Calculations on Mo3ReS8 (#44) with GFN1-xTB (tight binding) (remark: doubtful: it relaxed to a cell whose proportions differ from the given one's by over 8%; without LO-TO splitting) yield a highest-frequency Γ mode without LO–TO splitting of 402 cm⁻¹.

With DFT (PBE), we obtain for Pb2SSe (#166) a calculated smallest valence-to-conduction band gap at the same k-point of 0.270 eV. Experiment gives PbS0.5Se0.5 (alloy, Fm-3m) a band gap of 0.33 eV (300 K).

With DFT (PBEsol), we obtain for SnSi6Ge7 (#5) (under biaxial strain of +0.5% in the (100) plane) a V/N of 22.3 Å^3/atom.

Calculations on SnO (#31) (under biaxial strain of -0.5% in the (010) plane) with PBE+D3(BJ) yield an a-axis lattice constant of 3.334 angstrom, a unit cell dimension b of 5.735 angstrom, a c-axis lattice parameter of 3.848 angstrom, a crystal density of 6.081 g cm⁻³, a mean NN distance of 2.155 angstrom and a minimum first-shell distance around O of 2.155 angstrom. Experiment gives unstrained SnO (tetragonal, P4/nmm) a density of 6.45 g/cm³ (298 K).

With PBEsol+D3, we obtain for KLaSn2O6 (#121) (under biaxial strain of -0.75% in the (001) plane) a calculated smallest valence-to-conduction band gap at the same k-point of 1.477 eV.

Calculations on InAlPSb (#156) with MACE-MPA-0 (machine-learned potential) yield a lowest zone-centre optic mode frequency (negative when imaginary) of 53.96 cm⁻¹.

With LDA+U, we obtain for BaFe2P2O8 (#2) a total magnetic moment per atom of 0.62 μB per atom.

Calculations on ScGaO3 (#155) with DFT-LDA (remark: doubtful) yield a directionally averaged hole effective mass (harmonic mean) of 1.411 m_e.

Calculations on InSi2VO8 (#119) with PET-MAD-S 1.6 (machine-learned potential) yield a lowest zone-centre optic mode frequency (negative when imaginary) of 126.1 cm⁻¹.

Calculations on half-Heusler MgAuSn (F-43m) with PBE+D3(BJ) yield a V/N of 22.5 Å^3/atom. Experimentally, it has a volume of 21.95 Å³/atom (diffraction).

With DFT (PBEsol), we obtain for Tl2VCS (P-6m2) a DOS near EF (about ±0.2 eV) of 0.587 states/eV per atom, a spin polarization near EF of 62.66 % and a largest atomic spin magnetic moment of 0.695 Bohr magnetons.

With DFT (PBEsol), we obtain for NiAl (#164) a V/N of 12.6 Å^3/atom. In experiments on NiAl (Pm-3m), the volume is 11.96 Å³/atom (diffraction).

With DFT (PBEsol), we obtain for LaYGa2O6 (#123) a calculated energy gap of 3.00 eV.

With r2SCAN meta-GGA, we obtain for PbCaHf2O6 (P4/mmm) an average electron effective mass of 0.69 m_e.

Calculations on CuIn3 (P4/mmm) with DFT (PBE) yield an average electron speed at the Fermi level of 9.949 10⁵ m/s, a Drude plasma energy ħω_p averaged over directions of 8.385 eV, a Drude plasma frequency for light polarized in the basal plane of 8.738 eV, a Drude ħω_p (c-axis component) of 7.631 eV, a mean ρ0 × λ over crystal directions of 8.838 10⁻¹⁶ Ω m² and a (ρλ)_ab of 8.305 10⁻¹⁶ Ω m².

Calculations on MgSnN2 (I-42d) with DFT (PBEsol) (remark: without LO-TO splitting) yield a highest-frequency Γ mode without LO–TO splitting of 625 cm⁻¹.

With HSE06 hybrid DFT, we obtain for SnSi3O8 (Immm) (remark: doubtful: it includes the strain energy of another functional's geometry) a ΔE vs. Cmmm order of 10.12 meV/atom.

With SevenNet-l3i5 (machine-learned potential), we obtain for CdHgSTe (#156) (under biaxial strain of -1.5% in the (0001) plane) (remark: without LO-TO splitting) a highest-frequency Γ mode without LO–TO splitting of 246 cm⁻¹.

With r²SCAN0, we obtain for LiBSe2 (#156) (under biaxial strain of +1.5% in the (0001) plane) a calculated energy gap of 1.56 eV.

With r2SCAN meta-GGA, we obtain for In2Ga2P3Bi (#8) (remark: doubtful) a DOS near EF (about ±0.2 eV) of 0.047 states/eV per atom.

With DFT (PBEsol), we obtain for Fe3Co2Mn (#164) a total magnetic moment per atom of 2.11 μB per atom.

Calculations on Ta2NbN3 (#174) with PET-MAD-S 1.6 (machine-learned potential) yield an elastic modulus C44 of 181.5 GPa, a Poisson's ratio (Voigt–Reuss–Hill average) of 0.243, a polycrystalline longitudinal sound velocity of 6.432 km s⁻¹, a S-wave velocity of the polycrystalline material of 3.747 km s⁻¹ and a Debye temperature (elastic) of 548.3 K.

Calculations on Sr2ZrHfO6 (#25) (in the Sr2ZrTiO6 lattice) with DFT (PBEsol) yield a mean NN distance of 2.117 angstrom and a ⟨dNN⟩ (Hf site, 5-fold coordination) of 1.999 angstrom.

With DFT (PBE), we obtain for Tb5NiPb3 (#193) a ΔHf of -0.53 eV/atom.

Calculations on RbLaSn2S6 (P4/mmm) with WC yield a ΔHf of -0.98 eV/atom.

Calculations on Sn4S7Te (#160) (under biaxial strain of -1% in the (0001) plane) with DFT (PBEsol) yield a calculated energy gap of 0.23 eV.

Calculations on TiTaO4 (#115) with MACE-MPA-0 (machine-learned potential) yield a ΔHf of -2.89 eV/atom.

Calculations on HfSiO4 (#3) (uniaxial strain ε = -1.5% along [010]) with r2SCAN meta-GGA yield a V/N of 18.4 Å^3/atom. Experimentally, unstrained HfSiO4 (I41/amd) has a volume of 10.73 Å³/atom (diffraction).

With DFT (PBEsol), we obtain for Zr3W3Al2C4 (#156) an a-axis lattice constant of 3.126 angstrom, a c-axis lattice parameter of 19.10 angstrom, a crystal density of 9.525 g cm⁻³ and a mean NN distance of 2.279 angstrom.

Calculations on HfZrNbS6 (#156) (under biaxial strain of -2.4% in the (0001) plane) with PBE+D3(BJ) yield an a-axis lattice constant of 3.436 angstrom, a c-axis lattice parameter of 17.29 angstrom, a crystal density of 5.214 g cm⁻³, a mean NN distance of 2.503 angstrom, a minimum first-shell distance around S of 2.487 angstrom and a longest S–X distance (X = first-shell neighbor) of 2.521 angstrom.

Calculations on Ti2Hf3Nb2C7 (#44) (external pressure of 5 GPa) with DFT (PBEsol) yield a longest Ti–X distance (X = first-shell neighbor) of 2.228 angstrom and a ΔV/V of -1.740 %.

With MACE-MPA-0 (machine-learned potential), we obtain for AlScO3 (#221) a V/N of 9.6 Å^3/atom. Experimentally, AlScO3 (Pnma) has a volume of 9.30 Å³/atom (293 K, diffraction).